First-principles data

hybrid DFT (HSE06) run on rock-salt cesium iodide, (001) biaxial strain, ε_∥ = +3%, ε_⊥ = 0 finished: calculated electronic band gap = 4.86 eV [experimental value: unstrained CsI (Pm-3m): band gap = 6.2 eV]
MACE-MPA-0 (machine-learned potential) run on ZrGeO4 (I-4m2) finished: G_VRH = 53.04 GPa, Hill-averaged Young's modulus = 143.6 GPa, second-order elastic constant C11 = 256.5 GPa, second-order elastic constant C12 = 108.1 GPa, second-order elastic constant C13 = 129.5 GPa, second-order elastic constant C33 = 229.0 GPa
DFT-PBEsol run on VZr (Pm-3m) (remark: not the ground state) finished: θ_D from elastic constants = 268.3 K
PET-OMat-S (machine-learned potential) run on yttrium orthoaluminate (YAlO3) (No. 148), at p = 4 GPa finished: average volume per atom = 11.3 Å3/atom [experimental value: YAlO3 (P63/mmc) at ambient pressure: volume = 12.34 Å³/atom (diffraction)]
r²SCAN+D3(BJ) run on HgI (Fm-3m) finished: electronic density of states near the Fermi level (within about 0.2 eV) = 0.586 states/eV per atom, avg. Fermi velocity v_F = 6.799 10⁵ m/s, ΔE (vs. I4/mmm phase) = 200.9 meV/atom
PW91 run on Al3 Cu1 Ni2 (No. 99), ε_[001] = +0.8%, uniaxial finished: average volume per atom = 12.8 Å3/atom
DFT (r2SCAN) run on TaPbS2 (P63/mmc) finished: average volume per atom = 22.0 Å3/atom
DFT-PBEsol run on Ti2S3O (Amm2), +1.6% uniaxial strain along [010], other dimensions held finished: density of states at the Fermi level = 0.073 states/eV per atom, ΔE vs. the undeformed cell = 2.772 meV/atom, uniaxial normal stress (compression negative) = 3.556 GPa
mBJ run on Na2ZnSnO4 (P-1) (remark: doubtful) finished: hole effective mass m_h* harmonically averaged over directions = 4.913 m_e
PET-OMat-S+D3(BJ) (machine-learned potential) run on Nb2 Pd3 Se8 (No. 55), ε_[100] = -3.6%, uniaxial finished: average volume per atom = 21.3 Å3/atom
rSCAN run on TaSnSe4 (P2/m), on the lattice of TaPtSe4 finished: electronic density of states near the Fermi level (within about 0.2 eV) = 0.386 states/eV per atom
PBEsol+D3(BJ) run on Al2NP (P3m1), +2% biaxial strain in the (0001) plane finished: ΔE vs. the undeformed cell = 7.457 meV/atom, direction-averaged in-plane stress σ_ip (positive for tension) = 4.074 GPa